DFT results

MACE-MPA-0 (machine-learned potential) run on RuMo (P3̄m1) finished: mean atomic volume = 15 Å³/atom
MACE-MPA-0 (machine-learned potential) run on Ta3Ru2W (P4/mmm) finished: mean atomic volume = 16 Å³/atom
PBEsol run on HgZn₂Te₃ (I4̄m2) finished: mean atomic volume = 30 Å³/atom
PBEsol run on SrGaSnH (P3m1), +1.5% uniaxial strain along [0001] finished: mean atomic volume = 22 Å³/atom [measured: unstrained SrGaSnH (P3m1): volume 22.59 Å³/atom (diffraction)]
PBE run on 3R-CaSi2 (R-3m), at 4 GPa finished: mean atomic volume = 21 Å³/atom [measured: CaSi2 (P-3m1) at ambient pressure: volume 22.25 Å³/atom (diffraction)]
r2SCAN run on SiGe (R3̄m) finished: mean atomic volume = 21 Å³/atom
r2SCAN run on O3-NaCoO2 (R-3m), +0.5% biaxial strain in the (0001) plane finished: mean atomic volume = 9 Å³/atom
SevenNet-l3i5 (machine-learned potential) run on hexagonal niobium diboride, P = 2 GPa finished: mean atomic volume = 9 Å³/atom